Simulation summary

formula  space group  case  measured  method  remark  result
AuLiP2  Cm, No. 8  -  -  TM  -  E_f -0.2 eV per atom
RuIrW2  P4/mmm, No. 123  -  -  PET-OMAD-S (machine-learned potential)  -  atomic volume 15 Å^3/atom
TiCdNa2O4  I-4, No. 82  -  -  MS-PBEl  -  theoretical VBM–CBM gap 3.1 eV
InB3Sb2As2  Cm, No. 8  -  -  r²SCAN+SOC  -  density of states within about 0.2 eV of the Fermi energy 0.153 states/eV per atom
Hf2TiCN2  I4/mmm  on the lattice of Hf2ZrCN2  -  HSE06  -  density of states within about 0.2 eV of the Fermi energy 0.245 states/eV per atom
BiBaO2Cl  Cmcm, No. 63  -  band gap 3.71 eV (powder, UV-vis diffuse reflectance)  HSE06  -  theoretical minimum direct band gap 4.375 eV
Y3Ru2Au  P4/mmm  +1.5% uniaxial strain along [100]  -  r2SCAN  -  cell length c 10.37 angstrom; theoretical density 8.865 g/cc; mean nearest-neighbour distance 2.960 angstrom; minimum distance from Y to its nearest neighbors 2.918 angstrom; longest Y–X distance (X = first-shell neighbor) 3.490 angstrom; mean ε_trans -0.497 %
In3Pd2  P-3m1, No. 164  under uniaxial strain of -2% in the [11-20] direction  -  HISS  -  frequency of the lowest Γ-point optical mode (negative values denote imaginary frequencies) 90.61 1/cm
V3B4  Immm, No. 71  [100] axis strained by +2%, remaining dimensions unchanged  -  PBEsol  -  theoretical VBM–CBM gap 0.0 eV
SnNiPd  P4/nmm, No. 129  -  -  r²SCAN-L  -  density of states within about 0.2 eV of the Fermi energy 0.273 states/eV per atom
Mg2NiSi  P63/mmc  -  -  r2SCAN  -  lattice parameter a 4.092 angstrom; cell length c 8.608 angstrom; theoretical density 3.603 g/cc; mean nearest-neighbour distance 2.552 angstrom
AlZn3Ba2  Cm, No. 8  -  -  PET-MAD-S 1.6 (machine-learned potential)  -  E_f -0.2 eV per atom
TeSe2  C2, No. 5  -  -  r²SCAN+D3(BJ)  -  frequency of the lowest Γ-point optical mode (negative values denote imaginary frequencies) 103.0 1/cm
ScLuCS  R3m, No. 160  -  -  HSE06  without LO-TO splitting  highest optical phonon frequency at Γ 521 1/cm
ordered Sn0.25Ge0.75Te  P3m1, No. 156  -  Sn0.25Ge0.75Te (alloy, R3m): shear modulus 16.5 GPa (resonant ultrasound spectroscopy at room temperature), Young's modulus 42.9 GPa (resonant ultrasound spectroscopy at room temperature)  rVV10  -  density of states within about 0.4 eV of the Fermi energy 0.128 states/eV per atom; G_H 9.45 GPa; Young's modulus E in the Hill approximation 24.60 GPa; stiffness matrix element C11 45.92 GPa; stiffness matrix element C12 17.24 GPa; stiffness matrix element C13 9.91 GPa
Sr2ZnAl  R3m  -  -  PBEsol  without LO-TO splitting  highest optical phonon frequency at Γ 258 1/cm
Pd4Se  P-421c  -3% biaxial strain in the (001) plane, other dimensions held  -  r2SCAN  without LO-TO splitting  highest optical phonon frequency at Γ 252 1/cm
In2Ga3As4Sb  I-4m2  -  -  PBEsol  without LO-TO splitting  highest optical phonon frequency at Γ 251 1/cm
Re2WTaP4  Fmm2, No. 42  -  -  HSE06  -  density of states within about 0.2 eV of the Fermi energy 0.330 states/eV per atom
ordered Al0.25In0.75OCl  Fmm2, No. 42  -  -  r²SCAN+D3(BJ)  -  atomic volume 18 Å^3/atom
OsRbF6  R-3m, No. 166  -  -  MACE-MPA-0 (machine-learned potential)  -  K_0 7 GPa
ordered Mg0.75Cd0.25Te0.25S0.75  R3m, No. 160  under uniaxial strain of -1% in the [11-20] direction  -  r2SCAN  -  lattice parameter a 8.378 angstrom; cell length c 10.20 angstrom; theoretical density 3.311 g/cc; mean nearest-neighbour distance 2.519 angstrom; minimum distance from Mg to its nearest neighbors 2.476 angstrom; longest Mg–X distance (X = first-shell neighbor) 2.714 angstrom
VCsCl6  F-43m, No. 216  -  -  r2SCAN  -  frequency of the lowest Γ-point optical mode (negative values denote imaginary frequencies) 42.18 1/cm
Cd2AgZr  P4/mmm, No. 123  fixed ZrAgIn2 cell  -  PBEsol  -  bulk resistivity × MFP, basal plane 10.31 10⁻¹⁶ Ω m²; ρλ product along [001] 9.867 10⁻¹⁶ Ω m²
CsBiF4  P4/mmm  -  -  M11-L  -  reciprocal of the direction-averaged inverse hole effective mass 1.655 mₑ
Mg4BaO5  C2/m, No. 12  -  -  PET-OMAD-S (machine-learned potential)  -  atomic volume 12 Å^3/atom
Al2InSc3N6  Pmmm, No. 47  -  -  PBEsol  -  theoretical minimum direct band gap 0.672 eV
Ga2AlB2As5  R3m  -  -  PBEsol  -  G_H 54.04 GPa; Young's modulus E in the Hill approximation 134.1 GPa; stiffness matrix element C11 157.8 GPa; stiffness matrix element C12 44.97 GPa; stiffness matrix element C13 42.52 GPa; stiffness matrix element C33 205.4 GPa
RhSb  P63/mmc, No. 194  -  -  LDA  -  density of states within about 0.2 eV of the Fermi energy 0.477 states/eV per atom; average v_F 7.241 10⁵ m/s
Nb2CaO6  C2/m, No. 12  -  Nb2CaO6 (Pbcn): formation enthalpy -2664 kJ/mol, or -3.068 eV/atom (powder, 298.15 K)  PBEsol  -  E_f -2.9 eV per atom
tetragonal zircon BiVO4  I41/amd  -  -  LMBJ  -  theoretical VBM–CBM gap 3.1 eV
Rb2Ga2SeTe3  C2  -  -  SevenNet-l3i5 (machine-learned potential)  -  E_f -0.8 eV per atom